{"compound": "Bi2 O11 Ra6", "space_group": "C2/c, monoclinic", "method": "HSE", "calculated band gap E_g [eV]": 2.9}
{"compound": "Fe3 Na1 O5", "space_group": "Pnnm, orthorhombic", "method": "r2SCAN+U", "calculated band gap E_g [eV]": 1.3}
{"compound": "N4 Ti2 Zn3", "space_group": "I4/mmm, tetragonal", "method": "r²SCAN", "calculated band gap E_g [eV]": 0.0}
{"compound": "Sr2YBiSe5", "space_group": "C2/m", "system": "no spin", "method": "r²SCAN", "calculated band gap E_g [eV]": 2.2}
{"compound": "Nb2 O7 Rh1", "space_group": "P1, triclinic", "method": "r2SCAN+rVV10", "calculated band gap E_g [eV]": 0.2}
{"compound": "Ge1 S1 Se1", "space_group": "P-4, tetragonal", "method": "HSE", "calculated band gap E_g [eV]": 2.9}
{"compound": "B1 O4 W1", "space_group": "I41/a, tetragonal", "method": "r2SCAN+U", "calculated band gap E_g [eV]": 2.8}
{"compound": "O7 P2 Rb1 V1", "space_group": "P21/c, monoclinic", "method": "r2SCAN+U", "calculated band gap E_g [eV]": 1.5}
{"compound": "N1 Sc4", "space_group": "P2/m, monoclinic", "method": "r²SCAN", "calculated band gap E_g [eV]": 0.0}
{"compound": "Ac1 La1 Mn1 Nd1 O3 P1 Te1", "space_group": "P4/nmm, tetragonal", "method": "HSE", "remark": "4f levels left out", "calculated band gap E_g [eV]": 1.9}
{"compound": "elpasolite Cs2NaInCl6", "method": "HSEsol", "calculated band gap E_g [eV]": 4.6, "observed": "optical gap 4.9 eV (powder, UV-vis absorption)"}
{"compound": "P2 Pt1 Ti3", "space_group": "Imm2, orthorhombic", "method": "r2SCAN+rVV10", "calculated band gap E_g [eV]": 0.0}
{"compound": "Ba2 C2 Os1", "space_group": "Cmcm, orthorhombic", "method": "r²SCAN", "calculated band gap E_g [eV]": 0.0}
{"compound": "Mn3 P4 Y2", "space_group": "P21/m, monoclinic", "method": "r2SCAN+rVV10", "calculated band gap E_g [eV]": 0.2}
{"compound": "Nb1 O4 Tc1", "space_group": "I41md, tetragonal", "method": "HSE", "calculated band gap E_g [eV]": 1.9}
{"compound": "Bi1 Se6 Sr1 Y2", "space_group": "P1, triclinic", "method": "r²SCAN", "remark": "without spin-orbit coupling", "calculated band gap E_g [eV]": 0.2}
{"compound": "Cl4 I5 Sb1", "space_group": "P1, triclinic", "method": "optB86b-vdW", "calculated band gap E_g [eV]": 0.9}
{"compound": "Y2CoVN4", "space_group": "P-1", "method": "r²SCAN", "calculated band gap E_g [eV]": 0.0}
{"compound": "Be6 C2 Mg1 N2", "space_group": "P-4m2, tetragonal", "method": "HSE", "calculated band gap E_g [eV]": 2.9}
{"compound": "Cd2 Hg1 Pt3", "space_group": "P4/nmm, tetragonal", "method": "r²SCAN", "calculated band gap E_g [eV]": 0.0}
{"compound": "CaAlIO6", "space_group": "P312", "method": "HSE", "calculated band gap E_g [eV]": 4.9}
{"compound": "O4 Os1 Y1", "space_group": "Pc, monoclinic", "method": "HSE", "calculated band gap E_g [eV]": 2.1}
{"compound": "Cd1 Ge1 Li2", "space_group": "F-43m, cubic", "method": "HSEsol", "remark": "without spin-orbit coupling", "calculated band gap E_g [eV]": 0.1}
{"compound": "K3 S6 Sc2 Tl1", "space_group": "P-3m1, trigonal", "method": "HSE", "calculated band gap E_g [eV]": 2.1}
{"compound": "Cu1 Ir1 Ti6", "space_group": "Pmna, orthorhombic", "method": "r²SCAN", "calculated band gap E_g [eV]": 0.0}
{"compound": "Sb2Se2S", "space_group": "P-3m1", "method": "G0W0 with spin-orbit coupling", "calculated band gap E_g [eV]": 0.3, "observed": "Sb2Se2S (alloy, Pnma): band gap 1.25 eV (nanostructure, optical absorption)"}
{"compound": "Au2 O5 Ru1", "space_group": "Pmma, orthorhombic", "method": "r²SCAN", "calculated band gap E_g [eV]": 0.0}
{"compound": "H1 La1 O2", "space_group": "P21/m, monoclinic", "method": "HSE", "calculated band gap E_g [eV]": 5.4}
{"compound": "Mn2 Rh1 Ru2 Sn1", "space_group": "P-3m1, trigonal", "method": "r²SCAN", "calculated band gap E_g [eV]": 0.0}
{"compound": "B1 Fe6 Si2", "space_group": "P-62m, hexagonal", "method": "r²SCAN", "calculated band gap E_g [eV]": 0.0}
{"compound": "B4 Be4 Nb3 V1", "space_group": "P-6m2, hexagonal", "method": "HSE", "calculated band gap E_g [eV]": 0.0}
{"compound": "C1 Mg1 Pd1", "space_group": "P4/mmm, tetragonal", "method": "r²SCAN", "calculated band gap E_g [eV]": 0.0}